DD-r²SCANH predicts that Cs3VO4 (Imm2) (on the lattice of Cs3TaO4) has a theoretical band gap of 6.31 eV.
evGW0@PBEsol predicts that Al2Se3 (Pna21) (at 3 GPa) has a theoretical band gap of 1.69 eV. In experiments on Al2Se3 (defect wurtzite, P63mc) at ambient pressure, the band gap is 3.1 eV (300 K).
HSE predicts that Sc6MgZnO2 (#225) has a theoretical band gap of 0.00 eV.
HSE predicts that stillwellite-type lead borophosphate (-1.2% biaxial strain in the (10-10) plane) has a theoretical band gap of 6.09 eV.
GGA-PBEsol gives ordered NbW0.25Mo0.75 (#139) (I4/mmm order with 42% unlike pairs) a theoretical band gap of 0.00 eV.
r²SCAN+D3(BJ) predicts that ordered In0.75Ga0.25Se (#160) (+1% biaxial strain in the (0001) plane) has a theoretical band gap of 0.58 eV.
HISS+SOC gives Nb2GaSn3 (#43) (on the lattice of Nb2Sn3Pb) a theoretical band gap of 0.00 eV.
GGA-PBEsol predicts that Ba2SnTiO6 (#225) (-4.5% uniaxial strain along [110]) has a theoretical band gap of 3.01 eV.
HSE gives Ca2Cu2PAs (P-6m2) a theoretical band gap of 0.50 eV.
HSE predicts that Li7Mg5Ni4Ag2 (Cm) (+1% biaxial strain in the (001) plane, other dimensions held) has a theoretical band gap of 0.00 eV.
HSE gives B1 magnesium telluride a theoretical band gap of 1.04 eV. In the lab, MgTe (F-43m) shows a band gap of 3.6 eV.
r²SCAN predicts that Cd2OTe (I-42d) (-1.5% biaxial strain in the (100) plane) (remark: doubtful: the gap is so narrow that the bands may be crossed or inverted) has a theoretical band gap of 0.09 eV.
HSE gives HfMoN2 (#123) (on the lattice of TiMoN2) a theoretical band gap of 0.00 eV.
r²SCAN gives Ba2Ag2ZnO2Te2 (#139) (on the lattice of Ba2Ag2ZnO2Se2) a theoretical band gap of 0.79 eV.
BEEF-vdW gives Sc4BiSe3 (#139) a theoretical band gap of 0.00 eV.
HSE gives NiSiP2 (#115) a theoretical band gap of 0.00 eV.
HSE gives MgCdSSe (R3m) (+1.5% uniaxial strain along [0001], other dimensions held) a theoretical band gap of 2.12 eV.
r²SCAN gives Ag2CoSnS4 (I-4) (+1% biaxial strain in the (001) plane, other dimensions held) a theoretical band gap of 0.97 eV.
B3PW91 gives Zr3PtS6Se2 (#156) (-3% biaxial strain in the (0001) plane) a theoretical band gap of 1.18 eV.
GGA-PBEsol gives PbCd4S3Se2 (#44) a theoretical band gap of 0.88 eV.
GGA-PBEsol predicts that BaMgNi5P2 (#123) has a theoretical band gap of 0.00 eV.
GGA-PBEsol gives Zr5CdPb3 (P63/mcm) (-0.5% biaxial strain in the (0001) plane) a theoretical band gap of 0.00 eV.
DFT-LDA gives FeAg2Al3Ga3 (#189) (on the lattice of FeZn2Al3Ga3) a theoretical band gap of 0.00 eV.
GGA-PBEsol gives MoCu3RuNi3 (Cm) a theoretical band gap of 0.00 eV.